DFT results

At the r2SCAN level, the neutral O vacancy (VO) (site 2 of 5) in LiUBO$_{5}$ (space group P2$_{1}$/c, no. 14) (relative to the pure elements, supercell of 32 atoms) (remark: doubtful: it includes the strain energy of another functional's geometry) shows a formation energy of 4.15 eV. At the SevenNet-0 (machine-learned potential) level, Sn$_{2}$NiF$_{6}$ (space group P$\bar{3}$, no. 147) (remark: doubtful: it relaxed to a cell whose proportions differ from the given one's by over 8%) shows an elastic constant C44 of 11.65 GPa, a Poisson's ratio (Hill average) of 0.279, a longitudinal speed of sound in a polycrystal of 3.259 km/s, a transverse speed of sound in a polycrystal of 1.803 km/s and an elastic Debye temperature of 242.9 K. At the PBEsol level, BSiGeAs (space group P$\bar{4}$, no. 81) shows a volume of 16.9 Å³ per atom. At the r2SCAN level, neutral antisite N on the As sublattice (NAs) (site 2 of 2) in GaAl$_{2}$N$_{2}$As (space group P3m1, no. 156) (relative to the pure elements, supercell of 48 atoms) shows a formation energy of -1.88 eV. At the PBEsol level, ZrIrCuAl (space group F$\bar{4}$3m, no. 216) shows a volume of 15.3 Å³ per atom. At the r2SCAN+D3(BJ) level, a nanosheet of NbSn$_{2}$S$_{6}$ (space group P$\bar{3}$1m, no. 162) (N = 2 layers) shows a cleavage energy of 0.25 J/m². At the HSE06 level, the (11-20) surface of TlCoBiCl6 (space group P312) (10.0 Å film) shows a computed band gap of 3.74 eV. According to PBEsol, a (010) film of HfAuN (about 10 Å thick (on the ordered crystal's own axes), with Cu for the outermost Au) has a computed band gap of 0.00 eV. According to BEEF-vdW, UCoP$_{2}$(100) surface (space group P4/nmm, no. 129) (d$_{slab}$ = 3.7 Å) (remark: doubtful) has a work function of 4.55 eV. As measured, CaSnO3 (R-3) has a band gap of 4.4 eV (powder, optical absorption). At the r2SCAN+D3(BJ) level, ilmenite-type calcium stannate shows a computed widest gap near the Fermi level of 3.849 eV and a computed gap between filled and empty levels of 3.849 eV. According to PBEsol, BaVNiAs$_{2}$ (space group I$\bar{4}$m2, no. 119) has a density of states within about 0.4 eV of the Fermi level of 0.575 states/eV per atom, a spin polarisation near the Fermi level of 39.84 % and a largest spin moment on one atom of 1.060 μB. According to rev-vdW-DF2, TiCu$_{2}$Al$_{4}$(11$\bar{2}$0) surface (space group R3m, no. 160) (d$_{slab}$ = 7.0 Å) (remark: doubtful: it includes the strain energy of another functional's geometry) has a surface energy of 1.34 J/m². According to r2SCAN+D3(BJ), Ti$_{4}$Nb$_{4}$Zn (space group I4/mmm, no. 139) has a density of states within about 0.4 eV of the Fermi level of 1.193 states/eV per atom. According to r2SCAN, Ge at the P position (GeP) (site 3 of 10) in BaSi$_{7}$P$_{10}$ (space group P1, no. 1) (1 of 20 replaced) has a net spin moment of the cell of 0.997 μB and a largest spin moment on one atom of 0.282 μB. According to optB88-vdW, a (010) film of ScTiGe4 (about 9 Å thick (on the ordered crystal's own axes)) has a work function of 4.15 eV. According to PBEsol, I substituting for Te in Mg2CdHgTe4 (space group I-4) (1 in 16) (remark: doubtful) has a substitution energy of 0.23 eV. According to mTASK, Hf$_{2}$Pd$_{3}$Ag(110) surface (space group P4mm, no. 99) (d$_{slab}$ = 9.7 Å) has a density of states within about 0.2 eV of the Fermi level of 0.522 states/eV per atom. According to HSE06, the neutral Y vacancy (VY) (16-fold site) in Y$_{3}$Fe$_{7}$Si$_{2}$ (space group C2/m, no. 12) (36-atom supercell) has a density of states within about 0.4 eV of the Fermi level of 0.401 states/eV per atom, a spin polarisation near the Fermi level of -29.89 %, a net spin moment of the cell of 44.57 μB and a largest spin moment on one atom of 2.969 μB. At the GAM level, V substituting for Mo (14-fold site) in Mo4Co3 (space group P6/mmm) (25% V) (remark: doubtful) shows a density of states within about 0.4 eV of the Fermi level of 1.129 states/eV per atom. According to r2SCAN+D4+SOC, a nanosheet of ordered In$_{0.75}$Ga$_{0.25}$Te$_{0.125}$Se$_{0.875}$ (space group Cm, no. 8) (1 layer thick) (remark: doubtful) has an ionization energy of 5.96 eV. According to LDA, Ag$_{4}$GeSb$_{3}$Te$_{8}$ (space group R$\bar{3}$m, no. 166) has a density of states within about 0.4 eV of the Fermi level of 0.314 states/eV per atom. According to HSE06, Pb at the Cu position (PbCu) in Cu$_{2}$CdSnSeTe$_{3}$ (space group Cm, no. 8) (1 of 8 replaced) has a computed gap between filled and empty levels of 0.000 eV. At the HSE06 level, Pb substituting for Ag (next to 3 Ag and 5 Te) in Ag2Te2Se (space group P-1) (1 in 12) shows a computed gap between filled and empty levels of 0.000 eV. According to HSE06, Cu$_{2}$ZrS$_{3}$(001) surface (space group C2/m, no. 12) (d$_{slab}$ = 6.4 Å) has a surface energy of 0.34 J/m². At the r2SCAN level, Na$_{2}$TlInS$_{4}$ (space group P2/m, no. 10) shows a lattice constant a of 6.712 Å, a lattice constant b of 3.869 Å and a lattice constant c of 7.023 Å. At the r2SCAN level, BaSr2IrO6 (space group C2/m) shows a volume of 15.9 Å³ per atom. At the r2SCAN+SOC level, Ti at the Hf position (TiHf) in Hf$_{3}$N (space group R$\bar{3}$c, no. 167) (1 of 24 replaced) shows a density of states within about 0.4 eV of the Fermi level of 0.603 states/eV per atom. According to r2SCAN-L, Re at the Pd position (RePd) (site 2 of 2) in D022 TaPd$_{3}$ (space group I4/mmm, no. 139) (6.67% Re doping) has a density of states within about 0.4 eV of the Fermi level of 0.554 states/eV per atom. At the r2SCAN level, the neutral La vacancy (VLa) (16-fold site) in La$_{3}$Pt$_{7}$Ag$_{2}$ (space group C2/m, no. 12) (36-atom supercell) shows a mean outward shift of the defect site's first shell of neighbours of -0.096 Å and a largest shift of a host atom of 1.392 Å. According to PET-MAD-S 1.6 (machine-learned potential), Ta$_{10}$Ge$_{7}$ (space group P$\bar{3}$1m, no. 162) (remark: without LO-TO splitting) has a highest zone-center phonon of 298 cm⁻¹. At the r2SCAN level, RhCu$_{5}$(010) surface (space group C2/m, no. 12) (d$_{slab}$ = 3.6 Å) shows a surface energy of 1.88 J/m². At the HSE06 level, ordered InP$_{0.5}$As$_{0.5}$(100) surface (space group Pmn2$_{1}$, no. 31) (d$_{slab}$ = 10.6 Å) shows a surface energy of 0.62 J/m².